Simulation summary

## MgCdZn4O6 [P3m1]
LDA results
lattice parameter along the a axis: 3.235 Å
lattice parameter c: 15.90 Å

## AlN [Fm-3m]
HSE06+D3(BJ) results
calculated minimum direct energy gap: 7.179 eV
measured: AlN (F-43m): smallest direct gap = 5.93 eV (film, spectroscopic ellipsometry)